Computed values

With sX-LDA, we obtain for a neutral Sb vacancy in Cs2K2ZnSb2 (R-3m) (28-atom cell) a theoretical largest Eg near the Fermi energy of 0.698 eV, a M_tot per cell of 1 μB and a largest single-site spin moment (m_max) of 0.112 μB.

Calculations on WMo₃S₆Te₂ (Pm) with DSH yield a theoretical largest Eg near the Fermi energy of 1.283 eV and a theoretical E_LUMO − E_HOMO of 1.283 eV.

With DD-RSH-CAM, we obtain for KTlS (P2₁/m) a theoretical largest Eg near the Fermi energy of 2.831 eV and a theoretical E_LUMO − E_HOMO of 2.831 eV.

With DFT-HSE06, we obtain for the neutral V_I defect in Cs₃Au₂I (P4/mmm) (24-atom cell) a theoretical largest Eg near the Fermi energy of 1.917 eV and a theoretical E_LUMO − E_HOMO of 0.000 eV.

Calculations on Zr substituting for Ta in Ca2LaTaO6 (R-3) (1 in 7) with CAM-B3LYP yield a theoretical largest Eg near the Fermi energy of 5.450 eV, a theoretical E_LUMO − E_HOMO of 2.842 eV, a M_tot per cell of 1 μB and a largest single-site spin moment (m_max) of 0.171 μB.

With LC-ωPBE, we obtain for a neutral O vacancy (next to 1 In and 2 Ta) in InTaO4 (Cmmm) (24-atom cell) a theoretical largest Eg near the Fermi energy of 7.522 eV and a theoretical E_LUMO − E_HOMO of 7.522 eV.

Calculations on the Bi_Po defect in FrLiZnPo₂ (I4̄m2) (1 in 10) with DFT-HSE06 yield a theoretical largest Eg near the Fermi energy of 0.774 eV, a theoretical E_LUMO − E_HOMO of 0.774 eV, a M_tot per cell of 1 μB and a largest single-site spin moment (m_max) of 0.323 μB.

Calculations on Tl₃TaS₃Se (R3m) with DFT-HSE06 yield a theoretical largest Eg near the Fermi energy of 2.953 eV and a theoretical E_LUMO − E_HOMO of 2.953 eV.

With DFT-HSE06, we obtain for CsMg₂Cd₂As₃ (P4̄m2) a theoretical largest Eg near the Fermi energy of 1.452 eV and a theoretical E_LUMO − E_HOMO of 1.452 eV.

With B3LYP, we obtain for vanadium at the Zr position in Zr₂TiSe₆ (P3̄m1) (1 in 8) (remark: doubtful: the k-mesh, or the interpolation on it, may be too coarse) a theoretical largest Eg near the Fermi energy of 0.515 eV and a theoretical E_LUMO − E_HOMO of 0.515 eV.

In experiments on undoped Ag2CdGeS4 (Pna21), the optical gap is 2.32 eV (at an unstated temperature, by diffuse reflectance spectroscopy). With DFT-HSE06, we obtain for Mn substituting for Ag in Ag2CdGeS4 (I-42m) (1 in 8) (remark: doubtful: the moment doesn't fit the electron count, so bands are partly filled on this k-mesh) a theoretical largest Eg near the Fermi energy of 1.461 eV, a theoretical E_LUMO − E_HOMO of 0.000 eV, a M_tot per cell of 4.749 μB and a largest single-site spin moment (m_max) of 4.440 μB.

With DFT-HSE06, we obtain for the Nb_V defect in VAl₄O₇ (Cmcm) (1 in 4) a theoretical largest Eg near the Fermi energy of 1.123 eV, a theoretical E_LUMO − E_HOMO of 1.123 eV, a M_tot per cell of 12 μB and a largest single-site spin moment (m_max) of 2.435 μB.

As measured, undoped InSb (zinc blende, F-43m) has a band gap of 0.17 eV (300 K, FTIR transmittance). Calculations on the Gd_In defect in zincblende indium(III) antimonide (1 in 16) with DFT-r2SCAN yield a theoretical largest Eg near the Fermi energy of 0.260 eV and a theoretical E_LUMO − E_HOMO of 0.260 eV.

Experimentally, undoped GdBiO3 (fluorite-type cubic, Fm-3m) has a band gap of 2.25 eV (powder, UV-Vis diffuse reflectance). Calculations on the neutral V_O defect (site 2 of 4) in GdBiO₃ (Cm) (30-atom cell) with DFT-HSE06 yield a theoretical largest Eg near the Fermi energy of 2.117 eV, a theoretical E_LUMO − E_HOMO of 1.516 eV, a M_tot per cell of 42 μB and a largest single-site spin moment (m_max) of 6.918 μB.

Calculations on the neutral V_Se defect (4-fold site) in CsGaSe₂ (C2) (32-atom cell) with DD-PBE0 yield a theoretical largest Eg near the Fermi energy of 3.549 eV and a theoretical E_LUMO − E_HOMO of 3.549 eV.

With DFT (LDA), we obtain for Mg substituting for Li in KLi2LuSb2 (P-3m1) (1 in 18) a theoretical largest Eg near the Fermi energy of 0.571 eV and a theoretical E_LUMO − E_HOMO of 0.000 eV.

With DFT-HSE06, we obtain for Sb substituting for P (4-fold site) in Na3Ca3AlP4 (P63mc) (1 in 16) a theoretical largest Eg near the Fermi energy of 1.717 eV and a theoretical E_LUMO − E_HOMO of 1.717 eV.

With PBEsol0, we obtain for MgSc₂HfO₆ (R3) a theoretical largest Eg near the Fermi energy of 7.072 eV and a theoretical E_LUMO − E_HOMO of 7.072 eV.

With DFT-PBEsol, we obtain for a neutral Zn-on-Cd antisite in CdZnGeO4 (Cmcm) (28-atom cell) a theoretical largest Eg near the Fermi energy of 1.153 eV and a theoretical E_LUMO − E_HOMO of 1.153 eV.

Measurements on undoped ZrSiO4 (I41/amd) find a band gap of 7.1 eV (estimate from synchrotron-excited luminescence spectra). Calculations on the Sn_Si defect in reidite (zirconium orthosilicate) (1 in 4) with GW (G0W0 from r2SCAN) yield a theoretical largest Eg near the Fermi energy of 6.021 eV and a theoretical E_LUMO − E_HOMO of 6.021 eV.

With HISS, we obtain for GaAl2N2P (P1) a theoretical largest Eg near the Fermi energy of 1.142 eV and a theoretical E_LUMO − E_HOMO of 1.142 eV.

With optB88-vdW, we obtain for Mg₂HfSnO₆ (R3) a theoretical largest Eg near the Fermi energy of 4.035 eV and a theoretical E_LUMO − E_HOMO of 4.035 eV.

As measured, PtO2 (P-3m1) has a band gap of 1.3 eV (film, optical). With DD-RSH-CAM, we obtain for beta-platinum(IV) oxide a theoretical largest Eg near the Fermi energy of 2.162 eV and a theoretical E_LUMO − E_HOMO of 2.162 eV.

Calculations on the Te_I defect in Na₄BrI₃ (Pm3̄m) (1 in 12) with DFT-r2SCAN yield a theoretical largest Eg near the Fermi energy of 3.178 eV and a theoretical E_LUMO − E_HOMO of 0.595 eV.

With GW (G0W0 from r2SCAN), we obtain for BeCu2Cl4 (I-42m) a theoretical largest Eg near the Fermi energy of 3.888 eV and a theoretical E_LUMO − E_HOMO of 3.888 eV.

Experiment gives undoped CdS (P63mc) a band gap of 2.4 eV (295 K). Calculations on Ti substituting for Cd in wurtzite CdS (P63mc) (25% Ti) with DFT-HSE06 (remark: doubtful: a hybrid seldom loses a moment, so this one has probably kept a false state from its start) yield a theoretical largest Eg near the Fermi energy of 2.191 eV, a M_tot per cell of 0.000 μB and a largest single-site spin moment (m_max) of 0.000 μB.

With DD-r2SCANH, we obtain for the S_O defect (site 5 of 8) in Mg₂Sc₃GaO₈ (Cm) (1 in 16) a theoretical largest Eg near the Fermi energy of 5.377 eV and a theoretical E_LUMO − E_HOMO of 5.377 eV.

Calculations on FrHPo (Amm2) with PBE0 (remark: doubtful: the k-mesh, or the interpolation on it, may be too coarse) yield a theoretical largest Eg near the Fermi energy of 0.842 eV and a theoretical E_LUMO − E_HOMO of 0.842 eV.

Calculations on LiSrCrF₆ (P312) with DFT-r2SCAN yield a theoretical largest Eg near the Fermi energy of 3.557 eV and a theoretical E_LUMO − E_HOMO of 3.557 eV.

Calculations on Ga₃Al₁₉In₂Sb₂₄ (P31m) (close pair) with DFT-HSE06 yield a theoretical largest Eg near the Fermi energy of 1.028 eV, a theoretical E_LUMO − E_HOMO of 1.028 eV and an E(pair) − E(isolated defects) of 0.073 eV.

With DFT-HSE06, we obtain for the neutral V_S defect (site 4 of 4) in MgCd₂S₂Se (Cm) (36-atom cell) a theoretical largest Eg near the Fermi energy of 2.323 eV and a theoretical E_LUMO − E_HOMO of 2.323 eV.

Calculations on a neutral O vacancy (site 9 of 10) in Li6CuB4O10 (P1) (42-atom cell) with DSH (remark: doubtful) yield a theoretical largest Eg near the Fermi energy of 2.532 eV.